We ran r2SCAN on Sc4HfTiIr6 (C2/m) (+1% biaxial strain in the (100) plane) and found that its lattice parameter a is 8.749 angstrom, its lattice parameter b is 6.881 angstrom, its length of lattice vector c is 7.008 angstrom, its density is 12.95 g/cm^3, its mean nearest-neighbor separation is 2.753 angstrom and its shortest center-to-vertex distance in the Sc coordination polyhedron is 2.755 angstrom.
When orthorhombic In3GaP2As2 (Amm2, No. 38) is calculated with HSE06, the lattice parameter a is 4.160 angstrom, the lattice parameter b is 8.352 angstrom, the length of lattice vector c is 11.81 angstrom, the density is 5.064 g/cm^3, the mean nearest-neighbor separation is 2.502 angstrom and the shortest center-to-vertex distance in the P coordination polyhedron is 2.466 angstrom.
We ran r2SCAN on rhombohedral Ge3C (R3m, No. 160) (ε_[11-20] = -0.75%, uniaxial) and found that its lattice parameter a is 3.628 angstrom, its length of lattice vector c is 18.14 angstrom, its density is 5.567 g/cm^3, its mean nearest-neighbor separation is 2.119 angstrom, its shortest center-to-vertex distance in the C coordination polyhedron is 1.993 angstrom and its first-shell C bond distance (max.) is 2.183 angstrom.
When TiPtSSe3 (Pm) is calculated with r2SCAN+D3(BJ), the lattice parameter a is 5.887 angstrom, the lattice parameter b is 3.583 angstrom, the length of lattice vector c is 5.955 angstrom, the density is 6.768 g/cm^3, the mean nearest-neighbor separation is 2.423 angstrom and the conventional-cell β is 90.43 degrees.
We ran PBEsol on hexagonal Mg2Mn3O8 (P63mc, No. 186) and found that its lattice parameter a is 5.723 angstrom, its length of lattice vector c is 9.266 angstrom, its density is 4.314 g/cm^3, its mean nearest-neighbor separation is 1.900 angstrom and its mean interatomic distance between magnesium and its 4 nearest neighbouring atoms is 2.003 angstrom.
When rhombohedral ordered InP0.2Sb0.8 (R3m, No. 160) (-3% isotropic strain within the (0001) plane) is calculated with r2SCAN, the lattice parameter a is 4.411 angstrom, the length of lattice vector c is 56.74 angstrom, the density is 5.691 g/cm^3, the mean nearest-neighbor separation is 2.714 angstrom, the shortest center-to-vertex distance in the In coordination polyhedron is 2.558 angstrom and the first-shell In bond distance (max.) is 2.840 angstrom.
We ran r2SCAN on cubic ScAg2In (Fm-3m, No. 225) and found that its lattice parameter a is 6.739 angstrom, its density is 8.150 g/cm^3 and its mean nearest-neighbor separation is 2.918 angstrom. In the lab, ScAg2In (Fm-3m) shows a = 6.72 Å.
We ran r2SCAN on hexagonal Ru5Ni (P-6m2, No. 187) (ε_[1-100] = +1.2%, uniaxial) and found that its lattice parameter a is 2.711 angstrom, its length of lattice vector c is 12.52 angstrom, its density is 11.85 g/cm^3, its mean nearest-neighbor separation is 2.588 angstrom, its shortest center-to-vertex distance in the Ru coordination polyhedron is 2.557 angstrom and its first-shell Ru bond distance (max.) is 2.711 angstrom.
When Sr6AuN (C2/m) is calculated with r2SCAN, the lattice parameter a is 7.336 angstrom, the lattice parameter b is 12.64 angstrom, the length of lattice vector c is 7.165 angstrom, the density is 3.840 g/cm^3, the mean nearest-neighbor separation is 2.707 angstrom and the conventional-cell β is 106.5 degrees.
We ran r2SCAN on tetragonal Cd2OTe (I-42d, No. 122) (+3% isotropic strain within the (001) plane) and found that its lattice parameter a is 5.970 angstrom, its length of lattice vector c is 10.76 angstrom, its density is 6.379 g/cm^3, its mean nearest-neighbor separation is 2.382 angstrom, its shortest center-to-vertex distance in the O coordination polyhedron is 2.222 angstrom and its first-shell O bond distance (max.) is 2.222 angstrom.
We ran PBEsol on Pb3SSe2 (C2/c) and found that its lattice parameter a is 7.392 angstrom, its lattice parameter b is 12.82 angstrom, its length of lattice vector c is 7.394 angstrom, its density is 8.164 g/cm^3, its mean nearest-neighbor separation is 2.984 angstrom and its conventional-cell β is 109.5 degrees.
When TaVCu6Zn4 (I4/mmm) (at 20 GPa) is calculated with r2SCAN, the lattice parameter a is 3.623 angstrom, the length of lattice vector c is 21.12 angstrom, the density is 10.48 g/cm^3, the mean nearest-neighbor separation is 2.490 angstrom, the shortest center-to-vertex distance in the Cu coordination polyhedron is 2.474 angstrom and the first-shell Cu bond distance (max.) is 2.626 angstrom.
We ran HSE06 on monoclinic Cd3Zn2Se3STe (Cm, No. 8) and found that its lattice parameter a is 22.16 angstrom, its lattice parameter b is 4.226 angstrom, its length of lattice vector c is 5.950 angstrom, its density is 5.348 g/cm^3, its mean nearest-neighbor separation is 2.518 angstrom and its conventional-cell β is 105.5 degrees.
We ran r2SCAN on orthorhombic Sc2Ni2Si (Immm, No. 71) (-2.25% isotropic strain within the (001) plane) and found that its lattice parameter a is 3.821 angstrom, its lattice parameter b is 4.859 angstrom, its length of lattice vector c is 8.038 angstrom, its density is 5.238 g/cm^3, its mean nearest-neighbor separation is 2.468 angstrom and its shortest center-to-vertex distance in the Ni coordination polyhedron is 2.287 angstrom.
We ran r2SCAN on TaIrPtZn (I-4m2) and found that its lattice parameter a is 3.991 angstrom, its length of lattice vector c is 7.523 angstrom, its density is 17.56 g/cm^3, its mean nearest-neighbor separation is 2.742 angstrom and its mean interatomic distance between iridium and its 12 nearest neighbouring atoms is 2.769 angstrom.
When monoclinic Na2LaBiS4 (P2/m, No. 10) is calculated with r2SCAN, the lattice parameter a is 7.093 angstrom, the lattice parameter b is 4.138 angstrom, the length of lattice vector c is 7.155 angstrom, the density is 4.383 g/cm^3, the mean nearest-neighbor separation is 2.877 angstrom and the conventional-cell β is 109.7 degrees.
We ran PBEsol on rhombohedral Mg3Zn2Se2Te3 (R3m, No. 160) (+2% isotropic strain within the (10-10) plane) and found that its lattice parameter a is 4.259 angstrom, its length of lattice vector c is 54.40 angstrom, its density is 4.260 g/cm^3, its mean nearest-neighbor separation is 2.605 angstrom, its shortest center-to-vertex distance in the Mg coordination polyhedron is 2.599 angstrom and its first-shell Mg bond distance (max.) is 2.825 angstrom.
We ran r2SCAN on lonsdaleite silicon (ε_[0001] = -1%, uniaxial) and found that its lattice parameter a is 3.835 angstrom, its length of lattice vector c is 6.272 angstrom, its density is 2.335 g/cm^3, its mean nearest-neighbor separation is 2.348 angstrom, its shortest center-to-vertex distance in the Si coordination polyhedron is 2.348 angstrom and its first-shell Si bond distance (max.) is 2.354 angstrom. Experimentally, unstrained Si (diamond type, Fd-3m) has a density of 2.33 g/cm³. Experimentally, unstrained Si (δ-Si, α-La type, P63/mmc) has a = 3.8, c = 6.28 Å (decompressed from β-Si).
We ran HSE06 on Li2GeMoN4 (I-4) (+1% biaxial strain in the (001) plane) and found that its lattice parameter a is 4.734 angstrom, its length of lattice vector c is 8.509 angstrom, its density is 4.154 g/cm^3, its mean nearest-neighbor separation is 1.917 angstrom, its shortest center-to-vertex distance in the Ge coordination polyhedron is 1.849 angstrom and its first-shell Ge bond distance (max.) is 1.849 angstrom.
We ran r2SCAN on WRu2Zn (Fm-3m) (at 10 GPa) and found that its lattice parameter a is 6.011 angstrom, its density is 13.80 g/cm^3 and its mean nearest-neighbor separation is 2.603 angstrom.
When trigonal Hf6CNO (P312, No. 149) (ε_[1-100] = -3%, uniaxial) is calculated with r2SCAN, the lattice parameter a is 5.493 angstrom, the length of lattice vector c is 5.180 angstrom, the density is 13.40 g/cm^3, the mean nearest-neighbor separation is 2.228 angstrom, the shortest center-to-vertex distance in the O coordination polyhedron is 2.253 angstrom and the first-shell O bond distance (max.) is 2.319 angstrom.
We ran r2SCAN on tetragonal MoIr (P4/mmm, No. 123) and found that its lattice parameter a is 2.749 angstrom, its length of lattice vector c is 3.902 angstrom, its density is 16.23 g/cm^3 and its mean nearest-neighbor separation is 2.749 angstrom.
We ran r2SCAN on Zr2Se (P4/nmm) and found that its lattice parameter a is 3.781 angstrom, its length of lattice vector c is 9.059 angstrom, its density is 6.705 g/cm^3 and its mean nearest-neighbor separation is 2.796 angstrom.
We ran r2SCAN on orthorhombic AuGe2SiP4 (Fmm2, No. 42) (remark: doubtful: the cell's symmetry or starting geometry may have kept it from a lower structure) and found that its lattice parameter a is 7.908 angstrom, its lattice parameter b is 7.938 angstrom, its length of lattice vector c is 10.34 angstrom and its ⟨dNN⟩ (Au site, 4-fold coordination) is 2.427 angstrom.